First-principles data

formula	symmetry	system	method	remark	result	measured
LaSb5O12	R-3m	-	DFT (PBEsol)	-	cell volume per atom 14.2 Å3/atom	volume 13.96 Å³/atom (293 K, diffraction)
MoReSe4	Cm	-3.6% uniaxial strain along [100]	rev-vdW-DF2	-	density of states N(E) averaged over approximately E<sub>F</sub> ± 0.2 eV 0.453 states/eV per atom; energy relative to the unstrained structure 4.357 meV per atom; uniaxial stress (tension positive) -1.916 GPa	-
Mn<sub>2</sub>InB<sub>2</sub>	No. 65	-	PET-OMat-S (machine-learned potential)	-	polycrystalline shear modulus in the Voigt-Reuss-Hill approximation 64.08 GPa; E<sub>Hill</sub> 168.8 GPa	-
ZrSSe	No. 164	-	GFN1-xTB (tight binding)	doubtful: it relaxed to a cell whose proportions differ from the given one's by over 8%	compression modulus 42 GPa	-
half-Heusler lithium zinc arsenide	-	-	PBE+D3	-	calculated lowest direct band-gap energy E<sub>dir</sub> 0.750 eV	band gap 1.51 eV (300 K, optical absorption edge)
indium phosphide	-	+3.6% shear strain between [110] and [001]	DFT (PBE)	-	lowest zone-centre optic mode frequency (negative when imaginary) 278.6 1/cm	-
Ba<sub>2</sub>PbSnO<sub>6</sub>	No. 123	+1% uniaxial strain along [110], other dimensions held	DFT (r2SCAN)	doubtful: the average over energy may be far from the value at the Fermi level itself, and can even change the other way	density of states N(E) averaged over approximately E<sub>F</sub> ± 0.2 eV 0.197 states/eV per atom	-
BaAl<sub>2</sub>ZrO<sub>6</sub>	No. 121	-	rigid-ion Morse (force field)	-	cell volume per atom 10.8 Å3/atom	-
Ca<sub>2</sub>TiSnO<sub>6</sub>	No. 25	-	MACE-MPA-0 (machine-learned potential)	-	formation energy -2.75 eV atom⁻¹	-
ordered InP<sub>0.5</sub>As<sub>0.5</sub>	No. 115	+0.5% biaxial strain in the (001) plane	CHGNet 0.3.0 (machine-learned potential)	-	energy relative to the unstrained structure 0.155 meV per atom; direction-averaged in-plane stress σ<sub>ip</sub> (positive for tension) 0.166 GPa	-
SiTi	No. 119	-	DFT (PBE)	-	cell volume per atom 16.0 Å3/atom	-
fluorite-type SiO2	Fm-3m	-	HSE06@PBE	-	calculated lowest direct band-gap energy E<sub>dir</sub> 3.596 eV	SiO2 (P42/mnm): optical gap 8.75 eV (single crystal, 290 K, optical absorption threshold)